Rb3Fe2Br2Cl7 [Cm] by r2SCAN+U+rVV10 -> average volume per atom 27.3 A^3/atom
KGdGeS4 [P21] by DFT (r2SCAN) -> average volume per atom 25.9 A^3/atom
Y3BeB5 [P-62m] by DFT-PBE -> average volume per atom 12.8 A^3/atom
Na2MgGeTe4 [I-42m] by r2SCAN+rVV10 -> average volume per atom 29.3 A^3/atom
Pd2AgGa [Cmcm] by DFT (r2SCAN) -> average volume per atom 15.2 A^3/atom
YbRu2P2 [I4/mmm] by DFT (r2SCAN) -> average volume per atom 15.6 A^3/atom
Li4Ta4S11 [C2/m] by DFT (r2SCAN) -> average volume per atom 19.6 A^3/atom
K2MoBr4 [P4/mmm] by r2SCAN+U+rVV10 -> average volume per atom 33.8 A^3/atom
CoGe2 [Cmce] by DFT-PBEsol -> average volume per atom 14.0 A^3/atom
SrOsF8 [P-42m] by DFT (r2SCAN) -> average volume per atom 12.6 A^3/atom
H3Br3O2 [P1] by optB86b-vdW -> average volume per atom 21.2 A^3/atom
PdCl2 [Immm] by DFT-PBE -> average volume per atom 26.1 A^3/atom; vs experiment: PdCl2 (Pnnm): volume = 23.33 Å³/atom (diffraction)
K2PtBr6 [P2_1/c] by r2SCAN+D3 -> average volume per atom 29.8 A^3/atom; vs experiment: K2PtBr6 (Fm-3m): volume = 30.80 Å³/atom (diffraction)
pyrochlore Sm2Tc2O7 by DFT (r2SCAN) -> average volume per atom 12.6 A^3/atom
elpasolite Cs2NaYCl6 by PBE0 -> average volume per atom 31.8 A^3/atom; vs experiment: volume = 30.97 Å³/atom (diffraction)
NH4PBr4 [P-1] by r2SCAN+D4 -> average volume per atom 22.6 A^3/atom
LaCrSb3 [Pbcm] by DFT-PBE -> average volume per atom 25.9 A^3/atom
Ta6Nb4Os2Au3 [Cmmm] by DFT (r2SCAN) -> average volume per atom 17.3 A^3/atom
Rb3BiF6 [P-31c] by DFT (r2SCAN) -> average volume per atom 22.7 A^3/atom
LiBa2B5O10 [P2_1/m] by DFT (r2SCAN) -> average volume per atom 11.7 A^3/atom
Tl2AgAsS4 [Fddd] by r2SCAN+rVV10 -> average volume per atom 25.9 A^3/atom
TlCuHgTe2 [Pnma] by r2SCAN+rVV10 -> average volume per atom 28.7 A^3/atom
SrAlRuO5 [C2/c] by DFT (r2SCAN) -> average volume per atom 12.6 A^3/atom
TaNb2Os4Ir [Amm2] by DFT (r2SCAN) -> average volume per atom 15.6 A^3/atom
Ca3InGeI5 [P3m1] by optB86b-vdW -> average volume per atom 37.0 A^3/atom
BaZrS3 [Cmc2_1] by DFT (r2SCAN) -> average volume per atom 26.1 A^3/atom
Fe3O4(OH) [Cm] by DFT (r2SCAN) -> average volume per atom 11.0 A^3/atom
alpha-KNO3 [Pnma] by DFT-PBE -> average volume per atom 16.6 A^3/atom; vs experiment: volume = 15.96 Å³/atom (298 K, diffraction)
FeCr2O7 [C2] by r2SCAN+U -> average volume per atom 13.7 A^3/atom
Ba5Mn6C2P6 [Pm] by DFT (r2SCAN) -> average volume per atom 23.2 A^3/atom
ThRh3CdS2 [R-3m] by DFT-PBE -> average volume per atom 19.2 A^3/atom
Li3Co5O8 [R-3m] by r2SCAN+U -> average volume per atom 8.6 A^3/atom